- Pt$_{2}$Cu$_{3}$(10$\bar{1}$1) surface (space group R$\bar{3}$m), film thickness 9.2 Å: DFT-PBEsol calculated band gap 0.00 eV
- WMo$_{2}$C$_{3}$ (space group P$\bar{6}$m2), neutral H interstitial (H$_{\mathrm{i}}$), simulation box of 24 atoms: DFT (LDA) density of states within about 0.4 eV of the Fermi level 0.175 states/eV per atom
- skippenite (Bi$_{2}$Se$_{2}$Te): DFT-PBE calculated band gap 0.70 eV; vs lab value: Bi2Se2Te (alloy, R-3m): band gap = 0.25 eV (ARPES at 10-80 K)
- YSc$_{2}$AlN$_{4}$ (space group R3m): PET-MAD-S 1.6 (machine-learned potential) volume 11.3 Å³/atom
- TaMoSe$_{4}$ (space group Cm), 2D sheet, 1L: DFT (LDA) work function 5.65 eV
- antimony tritelluride (space group R$\bar{3}$m), 2D sheet, thickness of 3 layers: PBE+D3(BJ) ionization energy 4.56 eV
- In$_{2}$AlPAs$_{2}$(010) surface (space group Cm), film thickness 8.3 Å: DFT-HSE06 calculated smallest direct gap 2.109 eV
- rhombohedral barium titanium oxide, O-site N (NO), 4.76% N substitution: DFT-PBE lattice constant c 7.115 Å, mean distance from the doped site to its nearest neighbour 1.993 Å, change in volume per atom 1.141 %
- O3-NaScO2 (space group R-3m), (11-20) surface, 6.3 Å film: RPBE calculated band gap 3.39 eV
- SnSi$_{5}$C$_{6}$ (space group Cm), C-site B (BC) (site 5 of 6), 8.33% B substitution: GFN1-xTB (tight binding) calculated widest gap near the Fermi level 2.242 eV, calculated gap between filled and empty levels 0.000 eV
- ordered In$_{0.2}$Ga$_{0.4}$Al$_{0.4}$As(100) surface (space group I$\bar{4}$m2), film thickness 6.1 Å: revPBE+D3(BJ) (remark: doubtful: it includes the strain energy of another functional's geometry) surface energy 1.00 J/m2
- TiSnS$_{2}$Se$_{2}$ (space group C2/m): DFT-PBEsol density of states within about 0.2 eV of the Fermi level 0.300 states/eV per atom